DFT results

* LiGaGe in P63mc: SCAN (remark: doubtful) DOS within ~0.2 eV of EF 0.065 states/eV per atom
* inverse perovskite Sr3PbO: GGA-PBEsol average volume per atom 27 Å³ per atom [measured: volume 27.32 Å³/atom (diffraction)]
* NiSi (nickel monosilicide) in Pmmn, (100) surface, 9.0-Å-thick slab: PW91 (remark: doubtful: it includes the strain energy of another functional's geometry) surface energy per unit area 1.4 J m-2
* WMoO6 in Pm, two-dimensional crystal, 1 monolayer: GGA-PBE (remark: doubtful) E_vac − E_CBM 7.0 eV
* 1T-vanadium ditelluride, two-dimensional crystal, 3L: PBE+D3(BJ) cleavage energy Ecl 0.7 J m-2
* Li2CdCl4 in Fd-3m: PBE+D3 max. Γ phonon freq. (computed cell) 366.7 cm⁻¹, Poisson's ratio (Hill) 0.371, vL (polycrystal) 3.944 km s⁻¹, aggregate shear-wave velocity VS 1.788 km s⁻¹, Debye temperature ΘD from the average sound velocity 215.5 K
* Ta (tantalum), (110) thin film, t ≈ 14 Å, outermost Ta atoms replaced with W: DFT-LDA DOS within ~0.2 eV of EF 1.138 states/eV per atom
* fluorite-type niobium dihydride, hydrogen-site fluorine, substitution level 1/16: LAK (remark: doubtful: it includes the strain energy of another functional's geometry) substitution energy E_sub -2.5 eV